{"compound": "TaMo2SbN2", "space_group": "P4mm", "method": "GGA-PBEsol", "remark": "doubtful: the cell is unstable against strain in DFT", "single-crystal elastic constant C11 [GPa]": 451.6, "single-crystal elastic constant C12 [GPa]": 102.4, "single-crystal elastic constant C13 [GPa]": 164.5, "single-crystal elastic constant C33 [GPa]": 221.4, "single-crystal elastic constant C44 [GPa]": -123.0}
{"compound": "Sn3GaIn2", "space_group": "#119", "method": "PET-OMAD-S (machine-learned potential)", "remark": "doubtful: the cell is unstable against strain in DFT", "single-crystal elastic constant C11 [GPa]": -40.07, "single-crystal elastic constant C12 [GPa]": 156.5, "single-crystal elastic constant C13 [GPa]": 33.11, "single-crystal elastic constant C33 [GPa]": 85.97, "single-crystal elastic constant C44 [GPa]": -1.62}
{"compound": "Au3Cr", "space_group": "#221", "method": "GGA-PBEsol", "single-crystal elastic constant C11 [GPa]": 194.3, "single-crystal elastic constant C12 [GPa]": 156.2, "single-crystal elastic constant C44 [GPa]": 43.82, "Poisson's ratio νH in the Hill approximation": 0.413, "longitudinal wave velocity of the polycrystalline aggregate [km/s]": 3.611, "isotropic aggregate VS [km/s]": 1.393}
{"compound": "Au5W3", "space_group": "#229", "method": "r²SCAN", "remark": "doubtful: the cell is unstable against strain in DFT", "single-crystal elastic constant C11 [GPa]": 191.7, "single-crystal elastic constant C12 [GPa]": 241.3, "single-crystal elastic constant C44 [GPa]": 100.4}
{"compound": "PtIrO4", "space_group": "#113", "method": "MACE-MPA-0 (machine-learned potential)", "single-crystal elastic constant C11 [GPa]": 201.2, "single-crystal elastic constant C12 [GPa]": 232.8, "single-crystal elastic constant C13 [GPa]": 155.5, "single-crystal elastic constant C33 [GPa]": 452.6, "single-crystal elastic constant C44 [GPa]": 77.62}
{"compound": "CoMnV2", "space_group": "#123", "method": "GGA-PBEsol", "single-crystal elastic constant C11 [GPa]": 383.1, "single-crystal elastic constant C12 [GPa]": 151.9, "single-crystal elastic constant C13 [GPa]": 173.3, "single-crystal elastic constant C33 [GPa]": 349.3, "single-crystal elastic constant C44 [GPa]": 81.90, "Poisson's ratio νH in the Hill approximation": 0.327}
{"compound": "NiCoFe2", "space_group": "#123", "method": "PET-OMat-S (machine-learned potential)", "single-crystal elastic constant C11 [GPa]": 167.5, "single-crystal elastic constant C12 [GPa]": 190.1, "single-crystal elastic constant C13 [GPa]": 134.5, "single-crystal elastic constant C33 [GPa]": 232.0, "single-crystal elastic constant C44 [GPa]": 98.42}
{"compound": "hexagonal perovskite rubidium nickel trichloride", "method": "PET-OMat-S (machine-learned potential)", "single-crystal elastic constant C11 [GPa]": 29.31, "single-crystal elastic constant C12 [GPa]": 10.41, "single-crystal elastic constant C13 [GPa]": 5.98, "single-crystal elastic constant C33 [GPa]": 48.50, "single-crystal elastic constant C44 [GPa]": -0.62, "measured": "C11 = 37.1 GPa (295 K, Brillouin scattering), C33 = 54.2 GPa (at room temperature, by Brillouin scattering)"}
{"compound": "AuAgSSe", "space_group": "#160", "method": "PET-OMat-S (machine-learned potential)", "single-crystal elastic constant C11 [GPa]": 71.83, "single-crystal elastic constant C12 [GPa]": 53.33, "single-crystal elastic constant C13 [GPa]": 44.20, "single-crystal elastic constant C33 [GPa]": 79.37, "single-crystal elastic constant C44 [GPa]": 4.66}
{"compound": "SnGe2SeTe2", "space_group": "P3m1", "method": "PET-OMAD-S (machine-learned potential)", "single-crystal elastic constant C11 [GPa]": 76.73, "single-crystal elastic constant C12 [GPa]": 21.45, "single-crystal elastic constant C13 [GPa]": 28.57, "single-crystal elastic constant C33 [GPa]": 41.17, "single-crystal elastic constant C44 [GPa]": -37.74}
{"compound": "Ge2SbAuTe5", "space_group": "P3m1", "method": "PET-OMAD-S (machine-learned potential)", "single-crystal elastic constant C11 [GPa]": 63.07, "single-crystal elastic constant C12 [GPa]": 64.92, "single-crystal elastic constant C13 [GPa]": 48.72, "single-crystal elastic constant C33 [GPa]": 77.75, "single-crystal elastic constant C44 [GPa]": -21.34}
{"compound": "erbium orthotantalate (ErTaO4)", "space_group": "#119", "method": "SevenNet-l3i5 (machine-learned potential)", "single-crystal elastic constant C11 [GPa]": 329.9, "single-crystal elastic constant C12 [GPa]": 91.66, "single-crystal elastic constant C13 [GPa]": 125.2, "single-crystal elastic constant C33 [GPa]": 206.1, "single-crystal elastic constant C44 [GPa]": -5.42}
{"compound": "LiSbSe2", "space_group": "#129", "method": "MACE-MPA-0+D3(BJ) (machine-learned potential)", "remark": "doubtful: the cell is unstable against strain in DFT", "single-crystal elastic constant C11 [GPa]": 83.37, "single-crystal elastic constant C12 [GPa]": 49.93, "single-crystal elastic constant C13 [GPa]": 13.46, "single-crystal elastic constant C33 [GPa]": 59.35, "single-crystal elastic constant C44 [GPa]": -15.48}
{"compound": "RbZnBr3", "space_group": "P63/mmc", "method": "RPBE", "single-crystal elastic constant C11 [GPa]": 25.80, "single-crystal elastic constant C12 [GPa]": 10.69, "single-crystal elastic constant C13 [GPa]": 6.29, "single-crystal elastic constant C33 [GPa]": 37.50, "single-crystal elastic constant C44 [GPa]": -0.39, "ω_max(Γ) of the simulation cell [cm-1]": 176.3}
{"compound": "Ag3InO2", "space_group": "#166", "method": "MACE-MPA-0 (machine-learned potential)", "single-crystal elastic constant C11 [GPa]": 30.43, "single-crystal elastic constant C12 [GPa]": 27.24, "single-crystal elastic constant C13 [GPa]": 36.11, "single-crystal elastic constant C33 [GPa]": 65.25, "single-crystal elastic constant C44 [GPa]": -0.68}
{"compound": "Ti2PbSrO6", "space_group": "#99", "method": "LDA+U", "remark": "doubtful: the cell is unstable against strain in DFT", "single-crystal elastic constant C11 [GPa]": 358.5, "single-crystal elastic constant C12 [GPa]": 125.7, "single-crystal elastic constant C13 [GPa]": 118.2, "single-crystal elastic constant C33 [GPa]": 365.7, "single-crystal elastic constant C44 [GPa]": 114.2}
{"compound": "YScLaSbO6", "space_group": "#146", "method": "GGA-PBE", "remark": "doubtful: the cell is unstable against strain in DFT", "single-crystal elastic constant C11 [GPa]": 120.0, "single-crystal elastic constant C12 [GPa]": 124.2, "single-crystal elastic constant C13 [GPa]": 62.71, "single-crystal elastic constant C33 [GPa]": 130.4, "single-crystal elastic constant C44 [GPa]": 43.95}
{"compound": "BiAs3Al4O12", "space_group": "R3m", "method": "MACE-MPA-0 (machine-learned potential)", "single-crystal elastic constant C11 [GPa]": 241.7, "single-crystal elastic constant C12 [GPa]": 103.6, "single-crystal elastic constant C13 [GPa]": 16.74, "single-crystal elastic constant C33 [GPa]": 147.5, "single-crystal elastic constant C44 [GPa]": 5.64, "ω_max(Γ) of the simulation cell [cm-1]": 729.2}
{"compound": "Ti2CsCP", "space_group": "#99", "method": "PET-OMat-S (machine-learned potential)", "single-crystal elastic constant C11 [GPa]": 106.0, "single-crystal elastic constant C12 [GPa]": 63.51, "single-crystal elastic constant C13 [GPa]": 13.54, "single-crystal elastic constant C33 [GPa]": 64.12, "single-crystal elastic constant C44 [GPa]": -0.89}
{"compound": "Al3CuAg", "space_group": "#156", "method": "EAM (force field)", "single-crystal elastic constant C11 [GPa]": 55.00, "single-crystal elastic constant C12 [GPa]": 94.17, "single-crystal elastic constant C13 [GPa]": 60.58, "single-crystal elastic constant C33 [GPa]": 120.1, "single-crystal elastic constant C44 [GPa]": 5.38}
{"compound": "RuCuAl4", "space_group": "P4/nmm", "method": "PET-OMat-S (machine-learned potential)", "single-crystal elastic constant C11 [GPa]": 149.5, "single-crystal elastic constant C12 [GPa]": 80.00, "single-crystal elastic constant C13 [GPa]": 90.15, "single-crystal elastic constant C33 [GPa]": 143.7, "single-crystal elastic constant C44 [GPa]": -2.14}
{"compound": "LaAg3", "space_group": "#225", "method": "r²SCAN", "single-crystal elastic constant C11 [GPa]": 73.42, "single-crystal elastic constant C12 [GPa]": 66.35, "single-crystal elastic constant C44 [GPa]": -7.15}
{"compound": "Hf3P2S3", "space_group": "#189", "method": "PET-OMat-S (machine-learned potential)", "single-crystal elastic constant C11 [GPa]": 231.6, "single-crystal elastic constant C12 [GPa]": 111.4, "single-crystal elastic constant C13 [GPa]": 31.00, "single-crystal elastic constant C33 [GPa]": 152.2, "single-crystal elastic constant C44 [GPa]": -32.83}
{"compound": "PbSiAs2", "space_group": "#160", "method": "SevenNet-0+D3(BJ) (machine-learned potential)", "single-crystal elastic constant C11 [GPa]": 35.48, "single-crystal elastic constant C12 [GPa]": 19.30, "single-crystal elastic constant C13 [GPa]": 26.74, "single-crystal elastic constant C33 [GPa]": 64.90, "single-crystal elastic constant C44 [GPa]": -7.71}